{"compound": "TiBiFe2O6", "space_group": "#146", "method": "DFT (PBEsol)", "remark": "not the ground state", "volume [Å³/atom]": 11.5}
{"compound": "γ-Si3N4", "space_group": "Fd-3m", "system": "+0.8% biaxial strain in the (110) plane", "measured": "unstrained Si3N4 (P63/m): volume = 10.40 Å³/atom (295 K, diffraction)", "method": "DFT (r2SCAN)", "volume [Å³/atom]": 8.4}
{"compound": "AlB2-type ZrB2", "measured": "volume = 10.18 Å³/atom (diffraction)", "method": "DFT (LDA)", "volume [Å³/atom]": 9.9}
{"compound": "Pt3CoSi4", "space_group": "#6", "method": "PET-OMat-S (machine-learned potential)", "volume [Å³/atom]": 14.4}
{"compound": "SnSiGe2", "space_group": "#160", "method": "PET-OMAD-S (machine-learned potential)", "volume [Å³/atom]": 24.7}
{"compound": "Zr3Co8Al", "space_group": "#160", "system": "-1.2% strain applied along the [0001] axis", "method": "CHGNet 0.3.0 (machine-learned potential)", "volume [Å³/atom]": 13.3}
{"compound": "PtCo2Si6", "space_group": "#164", "method": "PET-OMat-S (machine-learned potential)", "volume [Å³/atom]": 13.9}
{"compound": "Cs2Sn2Br3I3", "space_group": "Pmmm", "method": "MACE-MPA-0+D3(BJ) (machine-learned potential)", "volume [Å³/atom]": 43.3}
{"compound": "GeS", "space_group": "#160", "system": "(0001)-plane biaxial strain: -1%", "measured": "unstrained GeS (Pnma): volume = 20.54 Å³/atom (diffraction)", "method": "DFT (LDA)", "volume [Å³/atom]": 18.5}
{"compound": "PtS", "space_group": "#131", "system": "(001)-plane biaxial strain: +1.5%", "measured": "unstrained PtS (P42/mmc): volume = 18.36 Å³/atom (diffraction)", "method": "DFT (r2SCAN)", "volume [Å³/atom]": 19.0}
{"compound": "Zn2SSe", "space_group": "#216", "method": "DFT (PBEsol)", "volume [Å³/atom]": 20.8}
{"compound": "Sn2PO4Cl", "space_group": "#40", "system": "(001)-plane biaxial strain: -0.8%", "measured": "unstrained Sn2PO4Cl (Ama2): volume = 17.37 Å³/atom (diffraction)", "method": "PET-OMAD-S (machine-learned potential)", "volume [Å³/atom]": 17.1}